When L10 NiFe (P4/mmm) ([100] axis strained by +3%, remaining dimensions unchanged) is calculated with TPSS (remark: doubtful), the strain energy is 11.35 meV per atom.
We ran vdW-DF-cx on Cs2AuBr (Fm-3m) (remark: doubtful) and found that its hole effective mass (harmonic mean over directions) is 1.443 m₀.
When LaYZn2In2 (P-3m1) is calculated with DFT-PBEsol, the lattice parameter a is 4.633 angstrom, the c is 7.550 angstrom, the ρ is 6.960 g/cm^3 and the mean distance to the closest neighbouring atom is 2.864 angstrom.
When lead dioxide (I41/amd) is calculated with PET-OMAD-S (machine-learned potential), the V/N is 16.3 Å³/atom. In experiments on PbO2 (P42/mnm), the volume is 13.87 Å³/atom (diffraction).
When Mg2HgZnS4 (P3m1) is calculated with DFT (LDA) (remark: doubtful: the cell isn't fully relaxed), the calculated electronic band gap is 0.99 eV.
We ran PET-OMat-S (machine-learned potential) on Zr2MnFeRu4 (I4/mmm) (remark: without LO-TO splitting) and found that its highest Γ-point phonon frequency is 256 cm-1.
We ran DFT-r2SCAN on chalcopyrite-type zinc silicon phosphide (+2% equibiaxial strain in (100)) and found that its V/N is 19.3 Å³/atom.
When AgLa2Y (P4/mmm) is calculated with DFT-HSE06, the DOS within ~0.2 eV of EF is 1.010 states/eV per atom, the modulus of rigidity (Hill average) is 14.39 GPa, the Young's modulus E in the Hill approximation is 37.88 GPa, the c11 is 72.10 GPa, the c12 is 9.77 GPa and the c13 is 23.48 GPa.
When Ga4NP2Sb (Pmm2) is calculated with HISS+SOC (remark: doubtful), the calculated electronic band gap is 0.22 eV.
We ran TASK on Sr2TiO4 (Pbam) (on the lattice of Sr2HfO4) and found that its calculated minimum direct energy gap is 3.532 eV.
We ran r²SCAN-L on PbSiC3 (R-3m) (remark: doubtful: it includes the strain energy of another functional's geometry) and found that its E_form is 0.93 eV per atom.
We ran r²SCAN+rVV10 on HfTi2Te6 (P-31m) (-3% equibiaxial strain in (0001)) and found that its calculated electronic band gap is 0.00 eV.
We ran B3LYP on Mg2C (Fm-3m) and found that its calculated electronic band gap is 2.12 eV.
We ran optB88-vdW on IrCoSi2 (Pmn21) and found that its V/N is 13.3 Å³/atom.
When Zn4GeSe5 (I4) is calculated with DFT-PBEsol, the V/N is 20.0 Å³/atom.
When silicon disulfide (Fdd2) is calculated with DFT-HSE06, the calculated electronic band gap is 4.16 eV.
We ran DFT-PBEsol on WCo3Al2 (P4/mmm) (-1.5% equibiaxial strain in (001)) and found that its lowest zone-center optical phonon frequency (negative if imaginary) is 126.3 cm-1.
When GaAlN2 (Pmc21) (-3% equibiaxial strain in (001)) is calculated with HLE17, the calculated minimum direct energy gap is 3.700 eV.
We ran DFT-PBEsol on In5AlN5As (P3m1) and found that its compression modulus is 116 GPa.
We ran r²SCAN+D3(BJ)-ATM on tin niobate (C2/c) (-3% equibiaxial strain in (001)) and found that its ε∞ (isotropic average) is 6.379 and its directionally averaged long-wavelength refractive index is 2.526.
We ran DFT-r2SCAN on Sc2Co3Pt (R-3m) and found that its lowest zone-center optical phonon frequency (negative if imaginary) is 112.8 cm-1.
When Be4SO3 (P-43m) is calculated with DFT-r2SCAN, the static relative permittivity is 9.3.
When MgScZr2N (P4/mmm) (keeping the MgScTi2N lattice) is calculated with DFT-HSE06, the DOS within ~0.2 eV of EF is 0.304 states/eV per atom.
When Hg2Zn3S2Se3 (R3m) is calculated with PET-OMAD-S (machine-learned potential), the compression modulus is 60 GPa.
When Ta2Al3Pb (Fmmm) is calculated with DFT-r2SCAN (remark: without LO-TO splitting), the highest Γ-point phonon frequency is 360 cm-1.
We ran PET-OMAD-S (machine-learned potential) on TiIrPt (P63/mmc) and found that its c44 is 77.67 GPa, its isotropic Poisson ratio (VRH) is 0.331, its longitudinal wave velocity of the polycrystalline aggregate is 4.813 km s⁻¹, its S-wave velocity of the polycrystalline material is 2.419 km s⁻¹ and its Debye characteristic temperature from elastic data is 330.1 K.
We ran AM05 on Zr3N2 (R-3m) (3 GPa) and found that its calculated electronic band gap is 0.00 eV.
When Ca2AuPd (P4/mmm) is calculated with BLYP, the compression modulus is 53 GPa.
We ran PET-OMat-S (machine-learned potential) on HgSbAs (R3m) (remark: doubtful: it relaxed to a cell whose proportions differ from the given one's by over 8%) and found that its V/N is 30.8 Å³/atom.
We ran DFT-HSE06 on Ti2Se (P63/mmc) (-2.4% biaxial strain in the (0001) plane) and found that its DOS within ~0.2 eV of EF is 0.377 states/eV per atom, its strain energy is 13.75 meV per atom and its average in-plane stress (tensile positive) is -5.819 GPa.
We ran mBEEF on Ti3RuAl2 (P4/mmm) and found that its V/N is 15.2 Å³/atom.
When hexagonal diamond silicon (-2% equibiaxial strain in (11-20)) is calculated with DFT-HSE06, the lattice parameter a is 3.784 angstrom, the c is 6.203 angstrom, the ρ is 2.390 g/cm^3, the mean distance to the closest neighbouring atom is 2.319 angstrom, the shortest Si–X distance (X in the first shell) is 2.319 angstrom and the longest Si–X distance (X = first-shell neighbor) is 2.338 angstrom. In the lab, unstrained Si (Si(IV), hexagonal hP4, P63/mmc) shows a = 3.8, c = 6.28 Å (293 K, metastable phase). In the lab, unstrained Si (cubic, Fd-3m) shows a density of 2.33 g/cm³ (298 K).